Calculated properties

formula	space group	case	method	result	experimental value
ZnCl₂ (zinc chloride)	#166	-	PET-OMat-S+D3(BJ) (machine-learned potential)	volume 21 Å³/atom	ZnCl2 (P21/c): volume 25.33 Å³/atom (diffraction)
AlAsIn₂Sb₂	#8	-	GGA-PBEsol	lattice constant a 7.628 Å; lattice constant b 13.28 Å; lattice constant c 4.400 Å; density 5.243 g/cm³; mean distance to the nearest neighbour 2.615 Å; mean distance from Al to its 4 nearest neighbours 2.600 Å	-
GeSn	#156	antimony at the germanium position (site 1 of 3), 1 out of 12	MACE-MPA-0 (machine-learned potential)	substitution energy 0.1 eV	-
AlAs₂Sc	#166	tin at the aluminum position, 1 out of 7	PET-MAD-S 1.6 (machine-learned potential)	substitution energy 1.1 eV	-